DFT (PBEsol) gives ordered CuCNTe₀.₅Se₀.₅ [P3m1, no. 156] a volume per atom of 21 A^3/atom.

r2SCAN+D3(BJ) predicts that Ag₂PF₈ [C2/m, no. 12] has a volume per atom of 13 A^3/atom.

rev-vdW-DF2 predicts that AuCl₃ [P2₁/c, no. 14] has a volume per atom of 26 A^3/atom. As measured, it has a volume of 26.81 Å³/atom (diffraction).

r2SCAN meta-GGA predicts that Al₃GaN₃P [Cm, no. 8] has a volume per atom of 13 A^3/atom.

PET-MAD-S 1.6 (machine-learned potential) gives LiScTe2 [Imm2] a volume per atom of 26 A^3/atom.

DFT (PBEsol) predicts that TiSi₂C₃ [P3m1, no. 156] (P = 6 GPa) has a volume per atom of 11 A^3/atom.

r2SCANh predicts that PbSn₂Se₃ [Immm, no. 71] (biaxial ε_∥ = +0.75%, (001) plane) has a volume per atom of 28 A^3/atom.

PET-OMAD-S (machine-learned potential) predicts that CsScS2 [P63/mmc] (at 1.5 GPa) has a volume per atom of 24 A^3/atom.

PET-OMat-S+D3(BJ) (machine-learned potential) predicts that C₈H₁₂S₄ [P1̄, no. 2] has a volume per atom of 11 A^3/atom.

HSE06 hybrid DFT gives AlGaSSe₂ [Cc, no. 9] a volume per atom of 25 A^3/atom.

optB88-vdW gives HfTe₃Se [Ama2, no. 40] a volume per atom of 31 A^3/atom.

HSE06 hybrid DFT predicts that Ir5Al [P4/mmm] has a volume per atom of 14 A^3/atom.